{"formula": "A-type O₃Y₂", "case": "substitutional Ru impurity at the Y site, on 1 of 12 sublattice sites", "xc": "r²SCAN", "lattice constant a [Å]": 3.621, "lattice constant c [Å]": 5.862, "mean distance from the doped site to its 7 nearest neighbours [Å]": 2.330, "change in volume per atom [%]": -1.675}
{"formula": "Rh₃S₈", "sg": "#148", "xc": "r²SCAN", "remark": "doubtful", "lattice constant a [Å]": 8.078, "lattice constant c [Å]": 9.745}
{"formula": "CGeSi", "sg": "#1", "case": "substitutional As impurity at the Ge site (site 3 of 4), on 1 of 8 sublattice sites", "xc": "r²SCAN", "lattice constant a [Å]": 3.288, "lattice constant b [Å]": 6.025, "lattice constant c [Å]": 9.342, "mean distance from the doped site to its 4 nearest neighbours [Å]": 2.310, "change in volume per atom [%]": 1.952}
{"formula": "InMg₂Rh₄Ti", "sg": "#123", "case": "substitutional Si impurity at the In site, on 1 of 4 sublattice sites", "xc": "r²SCAN", "lattice constant a [Å]": 4.349, "lattice constant c [Å]": 6.224, "mean distance from the doped site to its 14 nearest neighbours [Å]": 2.810, "change in volume per atom [%]": -2.030}
{"formula": "Ga₂Mg₆Mn", "case": "thin film exposing the (10-10) face, ≈14-Å-thick layer, indices in the ordered crystal's lattice basis", "xc": "GGA-PBEsol", "remark": "not the ground state", "lattice constant a [Å]": 3.056, "lattice constant b [Å]": 8.033, "mean distance to the nearest neighbour [Å]": 2.848, "height between the outermost atoms [Å]": 11.98}
{"formula": "CrLaO₈P₂", "sg": "#147", "case": "substitutional Sn impurity at the P site, on 1 of 6 sublattice sites", "xc": "r²SCAN", "lattice constant a [Å]": 4.936, "lattice constant c [Å]": 6.932, "mean distance from the doped site to its 4 nearest neighbours [Å]": 1.933, "change in volume per atom [%]": 2.457}
{"formula": "Ag₇Ba₂Mg", "sg": "#115", "case": "substitutional Ca impurity at the Mg site, on 1 of 4 sublattice sites", "xc": "r²SCAN", "lattice constant a [Å]": 4.598, "lattice constant c [Å]": 12.04, "mean distance from the doped site to its 8 nearest neighbours [Å]": 3.126, "change in volume per atom [%]": 1.159}
{"formula": "AgHfZn", "sg": "#129", "xc": "r²SCAN", "lattice constant a [Å]": 3.145, "lattice constant c [Å]": 10.75}
{"formula": "Ge₂Si₇Sn₃", "sg": "#8", "case": "substitutional Al impurity at the Sn site (next to 3 Si and 1 Sn), doped with 11.1% aluminum", "xc": "r²SCAN", "lattice constant a [Å]": 13.44, "lattice constant b [Å]": 3.981, "lattice constant c [Å]": 11.62, "mean distance from the doped site to its 4 nearest neighbours [Å]": 2.508, "change in volume per atom [%]": -1.170}
{"formula": "Cd3Hg2ZnSe6", "sg": "Pm", "case": "Sb substituting for Se (site 5 of 6), 1 in 12", "xc": "r²SCAN", "lattice constant a [Å]": 7.433, "lattice constant b [Å]": 4.274, "lattice constant c [Å]": 10.70, "mean distance from the doped site to its 4 nearest neighbours [Å]": 2.736, "change in volume per atom [%]": 1.306}
{"formula": "Cu₃Ta₄", "sg": "#191", "xc": "r²SCAN", "lattice constant a [Å]": 4.929, "lattice constant c [Å]": 5.053}
{"formula": "YCo2Zn10", "sg": "C2/m", "xc": "r²SCAN", "lattice constant a [Å]": 4.913, "lattice constant b [Å]": 12.55, "lattice constant c [Å]": 6.594}
{"formula": "O₄SiTi", "sg": "#216", "case": "substitutional Al impurity at the Si site, on 1 of 4 sublattice sites", "xc": "r²SCAN", "lattice constant a [Å]": 7.971, "mean distance from the doped site to its 4 nearest neighbours [Å]": 1.740, "change in volume per atom [%]": 2.845}
{"formula": "HfNTa₂", "sg": "#129", "xc": "r²SCAN", "lattice constant a [Å]": 3.291, "lattice constant c [Å]": 11.16, "density [g/cm³]": 15.24, "mean distance to the nearest neighbour [Å]": 2.310, "shortest distance between two atoms [Å]": 2.130}
{"formula": "O₄SnSr₂", "sg": "#64", "case": "substitutional K impurity at the Sr site, on 1 of 8 sublattice sites", "xc": "r²SCAN", "lattice constant a [Å]": 5.753, "lattice constant b [Å]": 12.60, "lattice constant c [Å]": 5.805, "mean distance from the doped site to its 8 nearest neighbours [Å]": 2.866, "change in volume per atom [%]": 1.113}
{"formula": "PtSSe₃Sn", "sg": "#156", "xc": "r2SCAN+D3(BJ)", "lattice constant a [Å]": 3.723, "lattice constant c [Å]": 11.45}
{"formula": "Ni₈Ta₅", "sg": "#166", "xc": "r²SCAN", "lattice constant a [Å]": 4.782, "lattice constant c [Å]": 26.17, "density [g/cm³]": 13.21, "mean distance to the nearest neighbour [Å]": 2.478, "shortest distance between two atoms [Å]": 2.329}
{"formula": "β-Ge3N4", "sg": "P63/m", "case": "Be substituting for Ge, 1 in 18", "xc": "r²SCAN", "lattice constant a [Å]": 8.035, "lattice constant c [Å]": 3.059, "mean distance from the doped site to its 4 nearest neighbours [Å]": 1.752, "change in volume per atom [%]": -0.768}
{"formula": "wolframite InO₄Ta", "case": "substitutional Pt impurity at the In site, doped with 12.5% platinum", "xc": "HSE", "lattice constant a [Å]": 4.820, "lattice constant b [Å]": 5.803, "lattice constant c [Å]": 5.155, "mean distance from the doped site to its 6 nearest neighbours [Å]": 2.117, "change in volume per atom [%]": -0.419}
{"formula": "ScTe", "sg": "#194", "case": "substitutional In impurity at the Sc site, on 1 of 16 sublattice sites", "xc": "r²SCAN", "lattice constant a [Å]": 4.162, "lattice constant c [Å]": 13.86, "mean distance from the doped site to its 6 nearest neighbours [Å]": 3.069, "change in volume per atom [%]": 2.254}
{"formula": "D019 WCo3", "sg": "P63/mmc", "case": "Sr substituting for W, 1 in 6", "xc": "GGA-PBEsol", "lattice constant a [Å]": 5.097, "lattice constant c [Å]": 4.093, "mean distance from the doped site to its 12 nearest neighbours [Å]": 2.641, "change in volume per atom [%]": 3.262}
{"formula": "Si", "case": "substitutional Ir atom, on 1 of 54 sublattice sites", "xc": "r²SCAN", "lattice constant a [Å]": 5.441, "mean distance from the doped site to its 4 nearest neighbours [Å]": 2.316, "change in volume per atom [%]": -0.240}
{"formula": "gamma-CMo", "sg": "#187", "case": "substitutional Ge impurity at the Mo site, on 1 of 18 sublattice sites", "xc": "r²SCAN", "lattice constant a [Å]": 2.918, "lattice constant c [Å]": 2.813, "mean distance from the doped site to its 6 nearest neighbours [Å]": 2.281, "change in volume per atom [%]": 0.313}
{"formula": "Na2MgAlF7", "sg": "Imma", "expt.": "a = 7.06, b = 10, c = 7.303 Å (diffraction, on the paper's own axes)", "xc": "HSE", "lattice constant a [Å]": 7.072, "lattice constant b [Å]": 10.02, "lattice constant c [Å]": 7.346}